8H perovskite NaBa4Ru3O12: calculated and measured properties

Volume. Measurements give 13.99 Å³/atom (diffraction). Calculations give 14.04 Å³/atom with r2SCAN meta-GGA.